GGA-PBEsol predicts that Au2RaI6 (I4/mmm) (remark: without LO-TO splitting) has a maximum zone-center phonon frequency (no LO-TO splitting) of 177 cm-1.
GGA-PBEsol predicts that Al2ScCNO (R-3m) (+3% uniaxial strain along [11-20]) (remark: without LO-TO splitting) has a maximum zone-center phonon frequency (no LO-TO splitting) of 749 cm-1.
r2SCAN meta-GGA gives PbCd2S3 (P6_3mc) (remark: without LO-TO splitting) a maximum zone-center phonon frequency (no LO-TO splitting) of 297 cm-1.
PET-MAD-S 1.6 (machine-learned potential) gives SrCuPb (P63/mmc) (remark: without LO-TO splitting) a maximum zone-center phonon frequency (no LO-TO splitting) of 157 cm-1.
HSE06 hybrid DFT gives ScCu4Ga (F-43m) (remark: without LO-TO splitting) a maximum zone-center phonon frequency (no LO-TO splitting) of 328 cm-1.
GGA-PBEsol gives PdKRb2Cl5F (Cm) (remark: without LO-TO splitting) a maximum zone-center phonon frequency (no LO-TO splitting) of 443 cm-1.
GGA-PBEsol predicts that ordered AlP0.75As0.25 (P3m1) (remark: without LO-TO splitting) has a maximum zone-center phonon frequency (no LO-TO splitting) of 451 cm-1.
BEEF-vdW predicts that 2H-tantalum disulphide (+3% uniaxial strain along [11-20]) (remark: without LO-TO splitting) has a maximum zone-center phonon frequency (no LO-TO splitting) of 384 cm-1. In the lab, unstrained TaS2 (2H, P63/mmc) shows a highest zone-centre phonon of 400 cm⁻¹ (Raman spectroscopy).